rVV10 predicts that monoclinic Sn$_{8}$Pb$_{16}$S$_{19}$BrSe$_{4}$ in No. 8 has a lattice constant a of 12.18 Å, a lattice constant b of 17.09 Å and a lattice constant c of 12.80 Å. DFT-r2SCAN gives Pb substituting for Al in Pt3Al in I4/mcm (1 in 8) a lattice constant a of 5.524 Å, a lattice constant c of 7.893 Å, a mean distance from the doped site to its 12 nearest neighbours of 2.860 Å and a change in volume per atom of 2.038 %. DFT-r2SCAN gives wurtzite ZnTe in P63mc a lattice constant a of 4.313 Å and a lattice constant c of 7.099 Å. Experiment gives it a = 4.31, c = 7.09 Å (hexagonal high-temperature form, high-temperature form, above 430 C). DFT-r2SCAN predicts that Rb3TaS2Se2 in Fmm2 has a lattice constant a of 10.41 Å, a lattice constant b of 12.67 Å, a lattice constant c of 8.457 Å, a density of 3.928 g/cm³, a mean distance to the nearest neighbour of 2.703 Å and a mean distance from Rb to its 6 nearest neighbours of 3.486 Å. DFT-PBEsol gives Pb substituting for Mg (site 2 of 2) in Mg3V2O8 in Cmce (1 in 6) a lattice constant a of 6.251 Å, a lattice constant b of 11.77 Å, a lattice constant c of 8.370 Å, a mean distance from the doped site to its 6 nearest neighbours of 2.412 Å and a change in volume per atom of 7.431 %. DFT-r2SCAN predicts that tetragonal AgAuPdY in No. 119 has a lattice constant a of 4.234 Å, a lattice constant c of 8.397 Å, a density of 11.03 g/cm³, a mean distance to the nearest neighbour of 2.981 Å and a shortest distance between two atoms of 2.981 Å. r²SCAN+D3(BJ) predicts that hexagonal WTaS$_{4}$ in No. 187 has a lattice constant a of 3.245 Å and a lattice constant c of 12.29 Å. r²SCAN+D3(BJ) predicts that 3R-NbSe$_{2}$ has a lattice constant a of 3.459 Å and a lattice constant c of 19.14 Å. When it is measured, a = 3.45 Å (3R). DFT-HSE06 gives a substitutional S impurity at the O site (SO) (5-fold site) in monoclinic NbLaBa$_{2}$O$_{6}$ in No. 12 (substitution level 1/24) a lattice constant a of 10.63 Å, a lattice constant b of 6.062 Å, a lattice constant c of 6.138 Å, a mean distance from the doped site to its nearest neighbour of 2.495 Å and a change in volume per atom of 2.896 %. DFT-HSE06 gives a substitutional Se impurity at the O site (SeO) (site 1 of 3) in monoclinic BiBO$_{3}$ in No. 14 (substitution level 1/24) a lattice constant a of 7.004 Å, a lattice constant b of 5.109 Å, a lattice constant c of 8.322 Å, a mean distance from the doped site to its nearest neighbour of 1.972 Å and a change in volume per atom of 5.968 %. DFT-r2SCAN gives tetragonal SnPt$_{5}$Sb in No. 123 a lattice constant a of 4.006 Å and a lattice constant c of 7.676 Å. DFT-r2SCAN gives Ga5Al2Sb7 in Cm a lattice constant a of 7.526 Å, a lattice constant b of 4.344 Å and a lattice constant c of 24.96 Å. DFT-r2SCAN gives monoclinic Zn$_{9}$Au$_{2}$Ca$_{3}$ in No. 12 a lattice constant a of 13.89 Å, a lattice constant b of 8.937 Å and a lattice constant c of 4.358 Å. DFT-r2SCAN gives a substitutional In impurity at the Sn site (InSn) in orthorhombic SnMgPAs in No. 24 (substitution level 1/8) a lattice constant a of 5.930 Å, a lattice constant b of 5.995 Å, a lattice constant c of 11.84 Å, a mean distance from the doped site to its 4 nearest neighbours of 2.597 Å and a change in volume per atom of 0.067 %. DFT-r2SCAN gives Ga substituting for B (site 1 of 3) in Nb2B3 in C2/c (1 in 30) a lattice constant a of 3.327 Å, a lattice constant b of 19.65 Å, a lattice constant c of 3.149 Å, a mean distance from the doped site to its 3 nearest neighbours of 2.022 Å and a change in volume per atom of 2.068 %. DFT-HSE06 gives monoclinic CdRb$_{2}$SbH in No. 11 a lattice constant a of 7.599 Å, a lattice constant b of 4.770 Å and a lattice constant c of 10.32 Å. DFT-r2SCAN gives trigonal SnAlMg$_{14}$ in No. 149 a lattice constant a of 6.362 Å and a lattice constant c of 10.07 Å. DFT-HSE06 predicts that YSc2N3 in P21/m has a lattice constant a of 5.680 Å, a lattice constant b of 3.270 Å, a lattice constant c of 8.008 Å, a density of 4.931 g/cm³, a mean distance to the nearest neighbour of 2.255 Å and a β of the conventional cell of 90.00 °. DFT-PBEsol gives FeCo2Ni2 in Cm a lattice constant a of 4.244 Å, a lattice constant b of 2.450 Å, a lattice constant c of 10.22 Å, a density of 9.182 g/cm³, a mean distance to the nearest neighbour of 2.450 Å and a mean distance from Ni to its 12 nearest neighbours of 2.457 Å. DFT-r2SCAN predicts that triclinic RuTi$_{4}$ in No. 2 has a lattice constant a of 3.087 Å, a lattice constant b of 5.326 Å, a lattice constant c of 5.327 Å, a density of 6.053 g/cm³, a mean distance to the nearest neighbour of 2.630 Å and a mean distance from Ti to its 14 nearest neighbours of 2.950 Å. DFT-PBEsol predicts that 9M-IrBaO$_{3}$ has a lattice constant a of 9.924 Å, a lattice constant b of 5.691 Å, a lattice constant c of 15.16 Å and a β of the conventional cell of 104.1 °. Experiment gives IrBaO3 (C2/m) a = 10.018, b = 5.752, c = 15.187 Å (single crystal, 295 K, single-crystal XRD, on the paper's own axes). DFT-r2SCAN gives tetragonal Ni$_{2}$Ba$_{3}$O$_{6}$ in No. 139 a lattice constant a of 3.900 Å, a lattice constant c of 21.59 Å, a density of 6.324 g/cm³, a mean distance to the nearest neighbour of 2.159 Å and a shortest distance between two atoms of 1.908 Å. DFT-r2SCAN gives tetragonal Al$_{5}$In in No. 123 a lattice constant a of 2.939 Å and a lattice constant c of 12.22 Å. DFT-r2SCAN gives a substitutional Zn impurity at the Au site (ZnAu) (next to 2 Ni and 6 Sn) in trigonal Sn$_{6}$CuAu$_{3}$Ni$_{2}$ in No. 162 (substitution level 1/9) a lattice constant a of 7.209 Å, a lattice constant c of 5.283 Å, a mean distance from the doped site to its 8 nearest neighbours of 2.760 Å and a change in volume per atom of -0.323 %.